Crystal; Symmetry; Case; measured; Functional; Remark; Volume [Å³/atom]
Co1 Ge3 Pd2 Ti3; Amm2, no. 38; -; -; r2SCAN; -; 14.9
2H-aluminum nitride; -; -; volume 10.43 Å³/atom (diffraction); LDA; -; 10.3
Sc2H3P3O9; P63/m; +1.5% biaxial strain in the (0001) plane; unstrained Sc2H3P3O9 (P63/m): volume 13.52 Å³/atom (293 K, diffraction); CHGNet 0.3.0+D3(BJ) (machine-learned potential); -; 13.5
LiSi; Fd-3m; -; LiSi (I41/a): volume 15.70 Å³/atom (293 K, diffraction); PBEsol; doubtful; 14.7
Ba2 O6 Pb1 Ti1; P4/mmm, no. 123; -; -; r2SCAN; -; 14.3
Pb3CdSSe3; R3m; -2% biaxial strain in the (0001) plane; -; PBE; -; 27.4
Cl1 F3 Pb2; R3m, no. 160; -; -; PBEsol; -; 20.6
magnesium hafnate (MgHfO3); R3c, no. 161; -; -; SevenNet-0 (machine-learned potential); -; 11.6
AlB2-type ZrB2; P6/mmm; -; volume 10.18 Å³/atom (diffraction); optB88-vdW; -; 10.3
ZnTiO3; Pna21; +3% biaxial strain in the (001) plane; -; PBE; -; 10.8
ordered Zr0.5Ti0.5S2; P-4m2, no. 115; -; -; PBE; -; 19.6
L10 TiGa; -; uniaxially strained by -1.2% along [001]; -; r2SCAN; -; 15.4